DFT results

compound; symmetry; case; method; remark; volume [Å³ per atom]; measured
ZnInGaO4 (indium gallium zinc oxide); #74; -; HSE06 hybrid DFT; -; 11.6; -
Hg1 Mg5 S1 Se5; #146; -; PET-OMAD-S (machine-learned potential); -; 25.9; -
Ni3 Pt4; #146; ↑↓↑↓ spin stacking of (0001) planes; r2SCAN meta-GGA; -; 13.5; -
Cs2 La2 Se3 Te1; #156; -; B3LYP; -; 39.9; -
S1 Se1 Ti1; #24; +1% strain applied along the [010] axis; PET-MAD-S 1.6+D3(BJ) (machine-learned potential); -; 26.4; -
C3 Ge2 Si5; #156; -; r2SCAN meta-GGA; -; 14.0; -
Al1 O3 Ti1; #62; -; PET-OMat-S (machine-learned potential); -; 9.3; -
Hf4 Mo1 Pb2 W1; #123; under biaxial strain of +2% in the (100) plane; MACE-MPA-0 (machine-learned potential); -; 21.2; -
Ru3Ni; Pmm2; -0.75% biaxial strain in the (001) plane; DFT (PBEsol); -; 12.6; -
TaMoAuAl5; Pmm2; -; r²SCAN-L; -; 15.6; -
Cd3Mg3S2Te4; P3m1; -; HSE06 hybrid DFT; -; 30.8; -
Hf1 O14 Y4 Zr3; #166; under biaxial strain of +3% in the (0001) plane; r2SCAN meta-GGA; -; 13.6; -
Mo1 Nb1 Ta1 W1; #215; -; DFT (PBEsol); -; 16.4; -
UBi2O6; P-3m1; +1% biaxial strain in the (0001) plane; PBEsol+SOC; -; 13.9; -
UFeGa; P-62m; +0.8% uniaxial strain along [0001]; DFT (PBEsol); -; 15.6; -
Ag2 Ge1 Hg1 O4; #39; -; r2SCAN meta-GGA; -; 15.2; -
Ba2Ti2SnO8; C2/m; -; DFT (PBEsol); -; 14.9; -
Cd7 S5 Se1 Te1; #160; at 4.5 gigapascals; DFT (PBEsol); -; 20.0; -
As2 Ga5 N3; #160; -; DFT (PBEsol); -; 15.4; -
Fe2Pd3Ni3; Pmmm; -2% biaxial strain in the (001) plane; EAM (force field); -; 12.6; -
Al1 As1 In4 Sb4; #160; -; DFT (PBEsol); -; 32.2; -
F2 O3 S2 Sn1; #152; -; rev-vdW-DF2; -; 15.6; -
CsCaSbCl6; P312; +1% biaxial strain in the (0001) plane; revTPSS; -; 38.1; -
V4AlB5; Amm2; -; r2SCAN meta-GGA; -; 9.5; -
B1 Pt6 Ti2; #225; -; DFT (PBEsol); -; 14.4; -
ZrSe3 (zirconium triselenide); #63; at 4.5 gigapascals; rev-vdW-DF2; -; 21.6; ZrSe3 (P21/m) at ambient pressure: volume 23.74 Å³/atom (diffraction)
Al1 O7 Sc1 Zn4; #194; -; r2SCAN meta-GGA; -; 11.3; -
K1 Li1 Nb2 S6; #146; -; r2SCAN meta-GGA; -; 25.9; -
D03 triiron silicide; -; -; SevenNet-0 (machine-learned potential); -; 11.0; volume 11.34 Å³/atom (diffraction)
K1 Mn1 O1 Se1; #129; -; BEEF-vdW; not the ground state; 23.0; -
Ca1 S4 W1; #88; -; DFT (PBEsol); -; 23.4; -
Cl6 K2 Na1 Y1; #148; under biaxial strain of +3% in the (0001) plane; HSE06 hybrid DFT; -; 30.7; -